Relaxed structures from a DFT study of P on O's site in MgAl2O4 (Fd-3m)

They can include metastable forms and reference structures, such as a clean host or a free molecule. Learned potentials proposed many of the starting structures, and made any amorphous part.

A periodic cell (Al52Mg26O103P, charge +1, atomic moments summing to 1.2 μB), relaxed in r2SCAN:
182
Lattice="12.1271 4.0424 0 4.0424 0 12.1271 0 -12.1271 4.0424" pbc="T T T"
Mg 9.079 1.001 1.008
O 1.898 -2.125 1.895
O 9.987 -2.115 1.903
O 4.178 0.129 1.911
O 12.219 0.121 1.887
Al 2.016 -4.026 2.008
Al 8.079 -2.018 2.019
Al 6.086 -0.014 2.014
Al 12.1 1.996 2.05
O 3.923 -4.143 2.119
O 6.169 -1.908 2.125
O 7.974 -0.113 2.132
O 10.179 2.108 2.15
Mg 7.068 -5.046 3.022
Mg 3.013 -0.987 3.012
Mg 11.101 -0.998 3.026
O 6.178 -8.2 3.926
O 3.919 -5.938 3.927
O 11.948 -5.923 3.861
O 2.12 -4.13 3.915
O 10.201 -4.125 3.921
O 7.963 -1.906 3.929
O 6.167 -0.102 3.925
Al 8.09 -8.089 4.021
Al 2.009 -6.024 4.018
Al 10.072 -6.026 4.016
Al 4.036 -4.025 4.029
Al 12.119 -4.028 4.029
Al 6.056 -2.015 4.036
Al 8.076 0 4.047
O 12.005 2.125 3.951
O 10.07 -7.974 4.139
O 8.194 -6.186 4.13
O 5.946 -3.926 4.141
O 4.142 -2.114 4.141
O 12.233 -2.113 4.142
Al 10.09 2.016 4.058
O 4.181 -10.203 4.161
O 1.915 -7.936 4.156
O 1.915 0.127 4.184
O 9.983 0.109 4.159
O 8.183 1.911 4.165
Mg 0.432 -11.692 4.473
Mg 5.058 -7.06 5.025
Mg 9.08 -3.021 5.048
Mg 5.056 0.999 5.065
Mg 13.131 1.009 5.058
P 1.798 -10.322 5.84
O 8.199 -7.979 5.925
O 9.991 -6.176 5.938
O 1.91 -6.104 5.947
O 4.152 -3.92 5.94
O 12.248 -3.899 5.95
O 5.947 -2.126 5.947
O 6.016 -10.205 5.952
Al 6.063 -4.04 6.049
Al 12.101 -1.99 6.048
O 8.177 0.111 5.957
O 9.976 1.91 5.962
Al 4.198 -10.073 6.086
Al 10.073 -8.098 6.091
Al 2.046 -7.921 6.084
Al 8.084 -6.061 6.051
Al 4.041 -2.016 6.056
Al 10.086 0.002 6.064
Al 14.138 4.029 6.094
O 11.945 -8.257 6.199
O 3.938 -8.181 6.181
O 6.172 -5.958 6.159
O 7.972 -4.159 6.157
O 2.127 -1.913 6.171
O 10.205 -1.91 6.161
O 3.921 -0.108 6.183
O 11.998 -0.103 6.163
Mg 7.106 -9.075 7.089
Mg 11.135 -5.067 7.052
Mg 3.049 -5.02 7.077
Mg 7.07 -1.019 7.074
O 3.935 -9.98 7.978
O 2.139 -8.184 7.977
O 10.195 -8.194 7.995
O 7.972 -5.964 7.96
O 6.174 -4.159 7.957
O 3.919 -1.917 7.982
O 12.01 -1.915 7.957
O 10.201 -0.12 7.966
Al 4.057 -8.061 8.1
Al 12.117 -8.085 8.094
Al 6.067 -6.059 8.076
Al 8.09 -4.052 8.07
Al 10.102 -2.033 8.07
Al 4.031 -0.014 8.093
Al 12.104 -0.007 8.069
Al 14.124 1.999 8.06
Al 2.045 -10.074 8.245
O 5.952 -7.973 8.193
O 4.15 -6.166 8.19
O 12.248 -6.163 8.225
O 10.002 -3.948 8.178
O 8.197 -2.145 8.179
O 5.935 0.098 8.196
O 14.016 0.096 8.175
O 12.211 1.902 8.17
Mg 9.08 -7.068 9.107
Mg 5.058 -3.045 9.075
Mg 13.114 -3.022 9.098
Mg 9.097 1.012 9.078
O 13.984 1.865 9.944
O 4.145 -7.969 9.997
O 12.235 -7.971 10.01
O 5.946 -6.168 9.991
O 8.196 -3.947 9.981
O 9.998 -2.146 9.979
O 12.209 0.092 9.977
Al 8.07 -10.105 10.113
Al 6.059 -8.08 10.113
O 14.04 -6.167 10.064
Al 4.038 -6.051 10.105
Al 12.102 -6.066 10.136
Al 10.102 -4.05 10.095
Al 8.097 -2.036 10.088
Al 6.096 -0.019 10.07
Al 14.119 -0.023 10.082
O 4.146 0.105 10.071
Al 12.098 2.006 10.073
O 6.157 -9.993 10.223
O 7.96 -8.192 10.222
O 10.205 -5.958 10.221
O 12.014 -4.158 10.216
O 3.916 -4.135 10.204
O 6.193 -1.94 10.18
O 14.251 -1.912 10.207
O 7.996 -0.117 10.198
O 10.208 2.133 10.205
Mg 15.057 2.938 11.014
Mg 11.093 -9.091 11.111
Mg 7.07 -5.05 11.11
Mg 11.099 -1.021 11.106
Mg 3.043 -9.071 11.154
O 6.2 -0.175 11.943
O 7.96 -9.996 12.021
O 6.155 -8.194 12.02
O 14.251 -8.211 12.039
O 3.921 -5.939 12.006
O 11.998 -5.948 12.025
O 10.207 -4.152 12.011
O 7.995 -1.921 12.005
O 14.249 -0.092 11.998
O 12.034 2.131 11.993
Al 6.057 -10.105 12.131
Al 8.07 -8.084 12.134
Al 10.089 -6.059 12.131
Al 4.024 -4.03 12.109
Al 12.114 -4.033 12.126
Al 6.093 -2.047 12.099
Al 14.137 -2.01 12.122
Al 8.092 -0.002 12.116
Al 10.132 2.019 12.104
O 4.141 -10.235 12.246
O 9.981 -7.972 12.241
O 8.179 -6.172 12.24
O 5.931 -3.922 12.217
O 14.027 -3.914 12.232
O 12.228 -2.121 12.231
O 4.142 -2.048 12.226
O 10.006 0.117 12.234
Mg 5.048 -7.051 13.127
Mg 13.119 -7.069 13.126
Mg 9.101 -3.035 13.136
O 5.944 -10.224 14.035
O 8.178 -7.974 14.047
O 9.984 -6.172 14.042
O 12.225 -3.92 14.033
Al 4.02 -10.072 14.118
Al 10.094 -8.081 14.145
Al 8.074 -6.058 14.146
Al 14.135 -4.021 14.137
O 3.925 -8.168 14.238
O 12.02 -8.203 14.248
O 6.162 -5.933 14.246
O 14.227 -5.928 14.222
Mg 7.055 -9.106 15.173

A periodic cell (Al52Mg26O103P, charge +3), relaxed in r2SCAN:
182
Lattice="12.1271 4.0424 0 4.0424 0 12.1271 0 -12.1271 4.0424" pbc="T T T"
Mg 9.113 1.01 0.994
O 1.869 -2.138 1.86
O 10.002 -2.139 1.912
O 12.211 0.115 1.886
O 3.709 0.275 1.932
Al 2.005 -4.047 1.991
Al 8.112 -2.048 2.027
Al 6.252 -0.005 2.029
Al 12.075 1.99 2.03
O 3.925 -4.124 2.121
O 6.146 -1.875 2.127
O 8.045 -0.125 2.137
O 10.171 2.106 2.162
Mg 7.07 -5.054 3.032
Mg 3.04 -1.258 3.036
Mg 11.113 -1.016 3.031
O 6.155 -8.211 3.946
O 3.916 -5.938 3.921
O 12.004 -5.939 3.919
O 2.127 -4.108 3.908
O 10.223 -4.145 3.942
O 7.968 -1.909 3.929
O 6.157 -0.096 3.896
O 12.033 2.161 3.933
Al 8.073 -8.093 4.031
Al 2.011 -6.021 4.014
Al 10.083 -6.039 4.039
Al 4.051 -4.053 4.043
Al 12.139 -4.049 4.046
O 10.04 -7.986 4.14
O 8.19 -6.191 4.137
O 5.955 -3.928 4.149
O 12.248 -2.133 4.149
Al 6.08 -2.026 4.052
Al 8.114 -0.009 4.069
Al 10.091 2.01 4.06
O 4.145 -10.19 4.211
O 1.937 -7.971 4.195
O 4.183 -2.14 4.187
O 10.008 0.106 4.166
O 8.187 1.894 4.166
Mg 0.471 -11.688 4.503
Mg 5.057 -7.035 5.023
Mg 9.091 -3.031 5.05
Mg 5.066 1.003 5.077
Mg 13.118 1.01 5.064
O 8.174 -7.984 5.931
O 9.978 -6.184 5.949
O 1.913 -6.081 5.941
O 5.993 -10.254 5.994
O 4.155 -3.919 5.954
O 12.293 -3.937 5.966
O 5.954 -2.114 5.957
Al 12.103 -1.99 6.048
O 8.186 0.108 5.956
O 9.991 1.914 5.956
Al 4.231 -9.95 6.117
Al 10.031 -8.101 6.079
Al 2.029 -7.88 6.062
Al 8.075 -6.055 6.053
Al 6.072 -4.036 6.062
Al 4.052 -2.023 6.084
Al 10.099 -0.001 6.069
P 2.138 -11.135 6.172
O 3.899 -8.166 6.172
O 11.875 -8.236 6.183
O 6.166 -5.95 6.166
O 7.974 -4.154 6.161
O 2.121 -1.869 6.154
O 10.217 -1.919 6.161
O 3.885 -0.096 6.173
O 12.003 -0.101 6.168
Mg 11.125 -5.061 7.046
Mg 7.114 -9.077 7.113
Mg 3.046 -5.008 7.087
Mg 7.092 -1.026 7.081
O 1.936 -11.847 7.745
O 2.13 -8.168 7.936
O 3.965 -9.928 8.008
O 10.171 -8.19 8.005
Al 12.035 -8.062 8.045
O 7.97 -5.957 7.96
O 6.178 -4.152 7.963
O 3.908 -1.912 7.986
O 12.014 -1.914 7.951
O 10.207 -0.125 7.962
Al 4.074 -8.018 8.12
Al 6.072 -6.045 8.081
Al 8.096 -4.051 8.073
Al 10.109 -2.036 8.073
Al 4.046 -0.013 8.124
Al 12.1 -0.008 8.076
Al 14.12 1.983 8.095
O 5.95 -7.962 8.183
O 4.146 -6.155 8.192
O 12.299 -6.145 8.191
O 10.013 -3.95 8.186
O 8.213 -2.149 8.183
O 5.936 0.096 8.174
O 14.009 0.102 8.183
O 12.212 1.91 8.174
Al 2.076 -9.95 8.276
Mg 9.105 1.019 9.049
Mg 9.06 -7.055 9.113
Mg 5.054 -3.051 9.076
Mg 13.107 -2.998 9.1
O 12.325 -7.984 9.921
O 4.134 -7.962 9.997
O 5.944 -6.169 9.989
O 14.081 -6.211 10.04
O 8.212 -3.954 9.991
O 10.009 -2.148 9.995
Al 6.096 -0.026 10.032
O 12.194 0.089 9.99
O 13.973 1.858 9.97
Al 8.078 -10.102 10.115
Al 6.061 -8.074 10.115
Al 12.11 -6.057 10.117
Al 4.04 -6.043 10.114
Al 10.115 -4.055 10.093
Al 8.107 -2.049 10.08
Al 14.113 -0.029 10.097
O 4.154 0.1 10.062
Al 12.085 1.996 10.088
O 6.161 -9.987 10.219
O 7.959 -8.192 10.217
O 10.236 -5.977 10.207
O 12.044 -4.171 10.21
O 3.91 -4.135 10.206
O 6.207 -1.948 10.163
O 14.251 -1.916 10.212
O 8.014 -0.117 10.172
O 10.186 2.113 10.227
Al 14.146 -8.083 10.31
Mg 15.056 2.953 11.015
Mg 11.119 -9.079 11.085
Mg 7.071 -5.057 11.106
Mg 11.081 -1.013 11.136
Mg 3.062 -9.071 11.171
O 6.193 -0.162 11.873
O 7.962 -9.993 12.012
O 6.156 -8.191 12.016
O 12.027 -5.979 12.005
O 3.923 -5.947 12.011
O 10.235 -4.171 12.004
O 7.985 -1.897 12.025
O 14.251 -0.106 12.002
Al 8.051 0.012 12.033
O 11.997 2.107 12.018
Al 6.062 -10.097 12.124
O 14.246 -8.21 12.112
Al 8.074 -8.083 12.126
Al 10.103 -6.075 12.129
Al 4.022 -4.039 12.107
Al 12.133 -4.048 12.128
Al 6.078 -2.059 12.066
Al 14.144 -2.02 12.128
O 9.996 -7.983 12.233
O 8.194 -6.171 12.232
O 5.928 -3.93 12.207
O 14.034 -3.929 12.244
O 12.226 -2.128 12.245
O 4.135 -2.046 12.219
O 4.144 -10.243 12.252
O 9.921 0.098 12.328
Mg 5.049 -7.059 13.13
Mg 9.12 -3.048 13.112
Mg 13.105 -7.058 13.193
O 5.959 -10.232 14.024
O 8.183 -7.972 14.039
O 9.994 -6.178 14.041
O 12.233 -3.937 14.04
Al 4.044 -10.081 14.138
Al 10.086 -8.087 14.145
Al 8.083 -6.055 14.134
O 6.167 -5.94 14.249
Al 14.157 -4.036 14.155
O 3.949 -8.189 14.259
O 11.998 -8.221 14.269
O 14.257 -5.94 14.258
Mg 7.057 -9.099 15.158
Al 10.106 -10.1 16.151

A periodic cell (Al52Mg26O103P, atomic moments summing to 0.6 μB), relaxed in r2SCAN:
182
Lattice="12.1271 4.0424 0 4.0424 0 12.1271 0 -12.1271 4.0424" pbc="T T T"
Mg 9.073 1.005 0.998
O 1.894 -2.113 1.889
O 9.984 -2.113 1.892
O 4.238 0.08 1.902
O 12.217 0.13 1.883
Al 2.017 -4.01 2.002
Al 8.083 -2.021 2.017
Al 6.097 -0.019 2.005
Al 12.093 2.004 2.038
O 3.926 -4.13 2.116
O 6.188 -1.917 2.123
O 7.981 -0.114 2.131
O 10.167 2.107 2.144
Mg 7.064 -5.038 3.019
Mg 11.084 -0.978 3.011
Mg 2.995 -0.937 2.995
O 11.925 -5.919 3.837
O 6.172 -8.193 3.927
O 3.918 -5.922 3.922
O 2.119 -4.117 3.911
O 10.185 -4.122 3.9
O 7.97 -1.906 3.931
O 6.179 -0.105 3.928
O 11.992 2.122 3.946
Al 8.081 -8.083 4.022
Al 1.995 -6.011 4.006
Al 10.067 -6.026 4.004
Al 4.031 -4.011 4.024
Al 12.11 -4.01 4.018
Al 6.054 -2.009 4.032
Al 8.076 0.003 4.048
O 10.036 -7.971 4.135
O 1.886 -7.869 4.082
O 8.185 -6.177 4.129
O 5.944 -3.917 4.14
O 4.135 -2.1 4.135
O 12.212 -2.073 4.123
Al 10.082 2.024 4.053
O 4.185 -10.218 4.157
O 1.904 0.069 4.247
O 9.975 0.12 4.159
O 8.175 1.918 4.165
Mg 0.529 -11.581 4.57
Mg 5.045 -7.056 5.029
Mg 9.091 -3.018 5.049
Mg 5.076 0.987 5.086
Mg 13.129 1.02 5.053
P 1.858 -10.247 5.901
O 8.189 -7.973 5.929
O 9.987 -6.172 5.933
O 1.899 -6.12 5.935
O 4.147 -3.917 5.939
O 12.178 -3.837 5.92
O 5.944 -2.123 5.946
O 6.013 -10.213 5.951
Al 2.009 -7.979 6.036
Al 8.083 -6.056 6.048
Al 6.06 -4.036 6.047
Al 12.094 -1.979 6.034
O 8.172 0.122 5.96
O 9.971 1.918 5.962
Al 4.174 -10.107 6.119
Al 10.067 -8.095 6.083
Al 4.034 -2.014 6.053
Al 10.082 0.013 6.067
Al 14.129 4.019 6.104
O 11.928 -8.261 6.195
O 3.961 -8.178 6.189
O 6.171 -5.948 6.156
O 7.971 -4.152 6.153
O 2.123 -1.927 6.19
O 10.189 -1.882 6.163
O 3.924 -0.112 6.194
O 11.996 -0.089 6.166
Mg 11.165 -5.069 7.032
Mg 7.088 -9.072 7.087
Mg 3.036 -5.035 7.064
Mg 7.072 -1.019 7.073
O 3.987 -9.977 8.028
O 2.149 -8.188 7.992
O 10.188 -8.195 7.991
O 7.972 -5.957 7.957
O 6.177 -4.153 7.954
O 3.922 -1.917 7.983
O 12.008 -1.902 7.957
O 10.201 -0.107 7.972
Al 4.048 -8.062 8.09
Al 12.121 -8.088 8.096
Al 6.065 -6.054 8.075
Al 8.096 -4.049 8.063
Al 10.105 -2.028 8.064
Al 4.034 -0.012 8.093
Al 12.106 -0.001 8.072
Al 14.131 1.999 8.071
Al 2.078 -10.119 8.215
O 5.959 -7.957 8.2
O 4.152 -6.154 8.191
O 12.242 -6.181 8.228
O 10.009 -3.948 8.167
O 8.2 -2.143 8.175
O 5.942 0.106 8.191
O 14.02 0.098 8.179
O 12.215 1.908 8.179
Mg 9.08 -7.064 9.102
Mg 5.055 -3.047 9.073
Mg 13.122 -3.026 9.083
Mg 9.092 1.02 9.086
O 4.151 -7.953 10.003
O 12.216 -7.973 10.027
O 5.95 -6.155 9.993
O 8.199 -3.944 9.974
O 9.998 -2.145 9.972
O 4.146 0.109 10.04
O 12.215 0.102 9.979
O 13.995 1.878 9.959
Al 8.068 -10.095 10.114
Al 6.058 -8.069 10.112
O 14.038 -6.178 10.058
Al 12.107 -6.067 10.123
Al 4.038 -6.048 10.101
Al 10.105 -4.05 10.085
Al 8.095 -2.032 10.084
Al 6.092 -0.015 10.069
Al 14.122 -0.016 10.084
Al 12.1 2.015 10.08
O 6.163 -9.984 10.23
O 7.962 -8.183 10.226
O 10.201 -5.953 10.219
O 12.013 -4.154 10.209
O 3.915 -4.133 10.204
O 6.191 -1.94 10.17
O 14.248 -1.906 10.204
O 7.996 -0.119 10.193
O 10.208 2.14 10.204
Mg 15.076 2.97 11.032
Mg 3.04 -9.071 11.134
Mg 11.086 -9.093 11.123
Mg 7.074 -5.04 11.111
Mg 11.105 -1.022 11.093
O 6.198 -0.176 11.931
O 7.962 -9.987 12.024
O 6.157 -8.184 12.022
O 14.25 -8.213 12.042
O 3.92 -5.933 12.006
O 11.994 -5.943 12.018
O 10.205 -4.146 12.005
O 7.993 -1.924 11.994
O 14.245 -0.092 11.997
O 12.026 2.139 11.994
Al 6.057 -10.096 12.135
Al 8.066 -8.077 12.141
Al 10.088 -6.053 12.128
Al 4.024 -4.024 12.107
Al 12.113 -4.03 12.116
Al 6.085 -2.038 12.092
Al 14.136 -2.009 12.114
Al 8.097 -0.002 12.121
Al 10.122 2.021 12.11
O 4.141 -10.227 12.236
O 9.976 -7.967 12.245
O 8.18 -6.165 12.24
O 5.933 -3.913 12.212
O 14.024 -3.912 12.218
O 4.138 -2.065 12.22
O 12.228 -2.12 12.224
O 10.023 0.117 12.217
Mg 13.109 -7.071 13.116
Mg 5.047 -7.043 13.132
Mg 9.102 -3.022 13.134
O 5.942 -10.218 14.034
O 9.981 -6.166 14.04
O 12.223 -3.92 14.022
Al 4.011 -10.071 14.11
Al 10.086 -8.077 14.149
O 8.17 -7.971 14.054
Al 8.069 -6.049 14.147
Al 14.13 -4.024 14.124
O 3.908 -8.164 14.22
O 12.012 -8.196 14.247
O 6.162 -5.904 14.227
O 14.212 -5.929 14.204
Mg 7.037 -9.105 15.204

A periodic cell (Al52Mg26O103P, charge +2, atomic moments summing to 0.6 μB), relaxed in r2SCAN:
182
Lattice="12.1271 4.0424 0 4.0424 0 12.1271 0 -12.1271 4.0424" pbc="T T T"
Mg 9.078 0.994 1.007
O 1.894 -2.132 1.881
O 9.998 -2.126 1.911
O 4.213 0.117 1.906
O 12.22 0.12 1.891
Al 2.014 -4.038 2.009
Al 8.089 -2.029 2.025
Al 6.11 -0.017 2.011
Al 12.092 1.994 2.03
O 3.926 -4.139 2.125
O 6.174 -1.917 2.13
O 7.985 -0.123 2.137
O 10.171 2.102 2.153
Mg 3.091 -1.065 2.929
Mg 7.061 -5.04 3.034
Mg 11.116 -1.012 3.033
O 6.17 -8.203 3.928
O 3.923 -5.944 3.934
O 11.988 -5.932 3.901
O 2.122 -4.129 3.92
O 10.222 -4.133 3.938
O 7.972 -1.909 3.934
O 6.173 -0.102 3.927
O 12.04 2.176 3.928
Al 8.078 -8.086 4.02
Al 2.021 -6.038 4.029
Al 10.083 -6.029 4.032
Al 4.034 -4.031 4.036
Al 12.138 -4.046 4.048
Al 6.068 -2.011 4.041
Al 8.089 -0.002 4.049
O 10.046 -7.975 4.127
O 8.193 -6.18 4.129
O 5.938 -3.916 4.15
O 12.253 -2.134 4.148
Al 10.091 2.016 4.051
O 4.173 -10.211 4.179
O 1.931 -7.994 4.204
O 4.135 -2.104 4.157
O 10.004 0.113 4.157
O 8.19 1.909 4.167
Mg 0.454 -11.714 4.434
Mg 5.05 -7.073 5.036
Mg 9.091 -3.024 5.05
Mg 5.064 1.005 5.068
Mg 13.133 1.027 5.052
O 8.183 -7.975 5.922
O 9.98 -6.179 5.941
O 1.919 -6.113 5.95
O 4.142 -3.905 5.947
O 9.999 1.92 5.949
O 6.025 -10.206 5.958
Al 8.074 -6.053 6.045
O 12.273 -3.919 5.97
O 5.94 -2.109 5.951
Al 12.113 -1.993 6.049
O 8.194 0.113 5.956
P 1.823 -10.686 6.11
Al 4.212 -10.08 6.088
Al 10.038 -8.103 6.064
Al 2.031 -7.932 6.095
Al 6.06 -4.033 6.055
Al 4.043 -2.007 6.061
Al 10.101 0.003 6.06
O 3.904 -8.215 6.178
O 11.882 -8.248 6.15
O 6.162 -5.952 6.159
O 7.968 -4.151 6.156
O 2.118 -1.858 6.167
O 10.221 -1.912 6.157
O 3.881 -0.084 6.178
O 12.013 -0.098 6.157
Mg 11.121 -5.058 7.045
Mg 7.113 -9.078 7.094
Mg 3.053 -5.025 7.077
Mg 7.089 -1.019 7.072
O 1.886 -11.703 7.581
O 3.941 -9.951 8.003
O 10.182 -8.183 7.99
O 2.144 -8.126 7.995
Al 12.05 -8.042 8.022
O 7.972 -5.956 7.954
O 6.177 -4.151 7.958
O 3.918 -1.906 7.984
O 12.015 -1.907 7.951
O 10.212 -0.116 7.958
Al 4.086 -8.041 8.1
Al 6.075 -6.049 8.078
Al 8.095 -4.047 8.069
Al 10.109 -2.03 8.067
Al 4.061 -0.017 8.141
Al 12.108 -0.004 8.065
Al 14.133 1.979 8.09
O 5.962 -7.966 8.189
O 4.161 -6.161 8.188
O 10.008 -3.947 8.18
O 8.21 -2.143 8.18
O 5.944 0.092 8.196
O 14.024 0.098 8.173
O 12.227 1.914 8.165
Al 2.06 -9.917 8.296
O 12.239 -6.12 8.251
Mg 9.063 -7.058 9.105
Mg 5.062 -3.045 9.078
Mg 13.099 -2.982 9.117
Mg 9.11 1.013 9.071
O 12.339 -7.989 9.917
O 4.15 -7.968 9.997
O 5.953 -6.168 9.992
O 8.21 -3.954 9.983
O 10.017 -2.152 9.98
O 12.214 0.09 9.97
O 13.986 1.854 9.955
Al 8.082 -10.105 10.111
Al 6.067 -8.078 10.115
O 14.077 -6.211 10.055
Al 12.093 -6.054 10.126
Al 4.048 -6.049 10.11
Al 10.111 -4.053 10.093
Al 8.114 -2.043 10.088
Al 6.126 -0.026 10.072
Al 14.123 -0.028 10.093
O 4.168 0.101 10.1
Al 12.095 2.002 10.08
O 6.164 -9.994 10.226
O 7.965 -8.194 10.221
O 10.219 -5.976 10.219
O 12.037 -4.165 10.221
O 3.919 -4.136 10.206
O 6.209 -1.948 10.175
O 14.261 -1.91 10.217
O 8.019 -0.125 10.192
O 10.208 2.13 10.207
Al 14.147 -8.073 10.34
Mg 15.048 2.936 11.021
Mg 11.124 -9.078 11.084
Mg 7.077 -5.052 11.111
Mg 11.111 -1.023 11.109
Mg 3.074 -9.07 11.173
O 6.227 -0.185 11.931
O 7.972 -9.997 12.016
O 6.161 -8.196 12.021
O 12.024 -5.976 12.006
O 3.929 -5.945 12.011
O 10.231 -4.17 12.007
O 8.011 -1.932 12.008
O 14.254 -0.097 12.005
O 12.033 2.13 11.996
Al 6.074 -10.104 12.134
O 14.259 -8.205 12.133
Al 8.079 -8.086 12.131
Al 10.096 -6.069 12.133
Al 4.03 -4.036 12.111
Al 12.133 -4.04 12.132
Al 6.105 -2.06 12.087
Al 14.147 -2.015 12.132
Al 8.114 -0.008 12.105
Al 10.133 2.018 12.107
O 10 -7.977 12.229
O 8.189 -6.174 12.239
O 5.934 -3.932 12.219
O 14.042 -3.927 12.241
O 12.239 -2.131 12.235
O 4.146 -2.048 12.221
O 10.021 0.118 12.232
O 4.151 -10.248 12.262
Mg 5.058 -7.054 13.132
Mg 9.122 -3.054 13.129
Mg 13.109 -7.043 13.192
O 5.965 -10.231 14.036
O 8.187 -7.975 14.042
O 9.996 -6.174 14.04
O 12.239 -3.937 14.038
Al 4.047 -10.071 14.141
Al 10.095 -8.086 14.143
Al 8.083 -6.059 14.147
O 14.258 -5.928 14.249
Al 14.154 -4.025 14.153
O 3.948 -8.178 14.255
O 12.011 -8.209 14.254
O 6.17 -5.945 14.26
Mg 7.074 -9.112 15.172

A periodic cell (Al24Mg12O47P, charge +3), relaxed in HSE06:
84
Lattice="-8.0847 -4.0424 4.0424 -4.0424 4.0424 8.0847 -4.0424 8.0847 -4.0424" pbc="T T T"
Al -4.081 6.05 -1.985
O -5.999 6.136 -1.859
O -9.967 3.887 -0.242
Al -8.11 4.072 -0.068
O -4.144 6.187 -0.085
O -5.98 7.97 -0.053
Al -2.033 2.059 0.009
Al -6.063 6.074 0.01
O -3.927 1.917 0.136
O -6.24 4.154 0.226
O -7.976 5.986 0.194
Mg -11.623 4.52 0.505
Mg -7.058 1.034 1.047
Mg -7.09 9.138 0.994
O -3.943 0.111 1.931
O -10.25 1.902 1.879
O -2.134 1.901 1.933
Al -10.104 -0.002 2.025
Al -4.009 2.019 2.044
Al -5.872 4.068 2.049
O -8.41 4.327 1.951
O -6.12 5.942 1.963
O -8.189 -0.082 2.143
Al -2.082 -0.013 2.057
O -5.968 2.194 2.144
O -4.077 3.938 2.147
Al -7.884 6.241 2.09
O -8.237 8.024 2.138
O -12.37 3.888 2.161
P -9.965 5.037 2.159
Mg -4.973 7.122 3.044
Mg -5.065 -1.025 3.057
Mg -9.079 2.79 3.051
O -10.176 4.33 3.716
O -8.209 -1.892 3.919
O -9.985 -0.081 3.94
O -4.172 2.163 3.944
O -5.961 3.97 3.91
O -9.991 8.022 3.891
Al -6.061 2.049 4.024
Al -12.196 4.073 4.018
O -8.161 6.269 3.967
Al -8.063 -0.032 4.066
Al -4.015 4.059 4.069
Al -8.059 8.17 4.07
O -6.177 8.219 4.123
O -7.981 10.091 4.147
O -6.15 0.104 4.196
O -7.944 1.883 4.185
O -11.934 5.985 4.153
Al -10.038 6.24 4.245
Mg -11.134 9.137 5.038
Mg -11.082 1.034 5.071
Mg -7.06 5.086 5.069
O -6.206 1.97 5.923
O -11.902 4.154 5.888
O -7.933 0.104 5.978
O -3.922 4.165 5.998
O -10.165 5.941 6.009
O -8.005 8.218 5.952
Al -6.07 0.17 6.059
Al -8.104 2.048 6.068
O -13.987 6.136 6.129
Al -12.118 6.074 6.065
O -12.182 7.97 6.149
O -9.985 2.194 6.161
O -8.219 3.97 6.167
O -5.952 6.204 6.176
Al -10.079 4.068 6.258
Mg -5.125 3.024 7.004
Mg -9.072 -1.025 7.064
Mg -9.085 7.122 7.156
O -8.184 2.163 7.957
Al -14.114 6.051 8.048
O -12.213 6.187 7.983
Al -10.085 2.019 8.12
O -9.982 3.938 8.052
Al -8.06 4.059 8.114
O -10.198 0.111 8.186
O -11.993 1.917 8.202
O -6.131 4.165 8.207
Al -10.072 -0.013 10.047
O -10.196 1.901 9.995
Al -12.119 2.059 10.096

A periodic cell (Al24Mg12O47P, charge +2, net moment 1 μB), relaxed in HSE06:
84
Lattice="-8.0847 -4.0424 4.0424 -4.0424 4.0424 8.0847 -4.0424 8.0847 -4.0424" pbc="T T T"
Al -4.054 6.058 -2
O -5.971 6.155 -1.869
O -9.927 3.862 -0.179
O -4.1 6.227 -0.11
O -5.955 7.986 -0.075
Al -2.047 2.054 0.005
Al -8.044 4.055 0.009
Al -6.025 6.072 0.011
O -3.931 1.892 0.135
O -6.128 4.175 0.139
O -7.941 5.968 0.165
Mg -11.654 4.477 0.404
Mg -7.086 9.098 1.019
Mg -7.059 1.028 1.078
O -3.934 0.094 1.938
O -10.218 1.913 1.887
O -2.145 1.9 1.927
O -7.893 4.167 1.931
O -6.085 5.984 1.937
Al -10.103 0.011 2.028
Al -6.002 4.046 2.041
O -8.201 -0.092 2.146
Al -2.07 -0.013 2.052
Al -4.027 2.021 2.057
O -12.353 3.892 2.116
P -10.291 5.487 2.079
Al -7.901 6.104 2.062
O -8.244 7.973 2.138
O -5.932 2.139 2.164
O -4.126 3.931 2.16
Mg -9.034 2.988 2.945
Mg -4.966 7.114 3.038
Mg -5.061 -1.032 3.081
O -10.228 4.494 3.532
O -8.243 -1.888 3.908
O -10.018 -0.091 3.942
O -9.979 8.068 3.946
Al -6.077 2.035 4.035
O -4.166 2.14 3.974
O -5.94 3.946 3.961
Al -12.177 4.1 3.987
O -8.187 6.242 3.955
Al -8.044 8.149 4.043
Al -8.101 -0.012 4.063
Al -4.037 4.043 4.07
O -6.163 8.211 4.125
O -7.963 10.09 4.136
O -6.187 0.084 4.207
O -7.997 1.916 4.153
O -11.99 6.02 4.212
Al -10.056 6.274 4.263
Mg -11.117 1.03 5.077
Mg -7.073 5.073 5.061
Mg -11.145 9.148 5.083
O -6.235 1.933 5.924
O -11.886 4.146 5.876
O -7.98 8.223 5.934
O -7.985 0.127 5.978
O -10.156 5.925 6.013
Al -14.097 8.062 6.048
Al -6.091 0.116 6.091
Al -8.133 2.039 6.052
O -3.914 4.16 6.061
Al -12.124 6.074 6.086
O -10.012 2.184 6.187
O -8.24 3.958 6.167
O -13.996 6.127 6.156
O -5.974 6.201 6.169
O -12.183 7.964 6.183
Al -10.093 4.061 6.298
Mg -5.146 2.979 6.995
Mg -9.097 -1.023 7.072
Mg -9.041 7.11 7.128
O -8.193 2.152 7.965
O -12.184 6.148 7.975
Al -10.092 2.001 8.141
O -9.988 3.925 8.081
Al -8.062 4.043 8.128
Al -14.092 6.043 8.068
O -10.214 0.101 8.216
O -12 1.907 8.225
O -6.135 4.151 8.194
O -10.197 1.893 10.019
Al -12.135 2.055 10.105
